## Co3Cr12Ru (#202)
r2SCAN results
cell volume per atom: 11.3 A^3/atom

## AlGaIn6O8Pt (#216)
LDA results
cell volume per atom: 14.2 A^3/atom

## Hf3TiCr2Si4 (Amm2)
HSE06 results
cell volume per atom: 15.4 A^3/atom

## Pd2PtSe3Te3 (#146)
r2SCAN+D3(BJ) results
cell volume per atom: 22.1 A^3/atom

## Pt3V2Zn (#123)
PET-OMat-S (machine-learned potential) results
cell volume per atom: 14.4 A^3/atom

## Al4LaO12Sc3 (#229)
MACE-MPA-0 (machine-learned potential) results
cell volume per atom: 10.0 A^3/atom

## Ru2Ag3Cu3 (C2/m)
MACE-MPA-0 (machine-learned potential) results
cell volume per atom: 14.8 A^3/atom

## Ba2AlBiO6 (Fm-3m)
SG4 results
cell volume per atom: 13.3 A^3/atom

## Al4NiPtRu2 (#166)
PET-OMat-S (machine-learned potential) results
cell volume per atom: 13.3 A^3/atom

## WRh3 (Pmmn)
PBEsol results
cell volume per atom: 13.9 A^3/atom
observed: WRh3 (P63/mmc): volume 14.00 Å³/atom (diffraction)

## Ca2ScCu9 (C2/m)
PBEsol results
cell volume per atom: 14.9 A^3/atom

## AsGa2Sb (#4)
SevenNet-0 (machine-learned potential) results
cell volume per atom: 22.1 A^3/atom

## MgHf2In3 (Cmmm)
r2SCAN results
cell volume per atom: 21.3 A^3/atom

## Mg2CdHg2Te5 (C222)
HSE06 results
cell volume per atom: 34.7 A^3/atom

## Co8W (#139)
r2SCAN results
cell volume per atom: 11.3 A^3/atom

## Ba3SrTaNbO9 (P3m1)
SevenNet-l3i5 (machine-learned potential) results
cell volume per atom: 16.3 A^3/atom

## AlHf2Zr3 (#38)
rMS-RPBEl results
cell volume per atom: 21.7 A^3/atom

## AlPd3Pt4 (#69)
SevenNet-l3i5 (machine-learned potential) results
cell volume per atom: 15.3 A^3/atom

## Al5NiPt4 (#65)
r2SCAN+rVV10 results
cell volume per atom: 13.8 A^3/atom

## WNbPt2 (C2/m)
PET-OMat-S (machine-learned potential) results
cell volume per atom: 16.0 A^3/atom

## RhCo6Pt (P4/mmm)
PBEsol results
cell volume per atom: 11.5 A^3/atom

## Hf2N3V (#164)
PBEsol results
remark: doubtful
cell volume per atom: 10.5 A^3/atom

## AsAuO4 (#82)
vdW-DF3-opt2 results
cell volume per atom: 13.7 A^3/atom

## CoFe (#221)
r2SCAN results
cell volume per atom: 11.4 A^3/atom
observed: volume 11.66 Å³/atom (diffraction)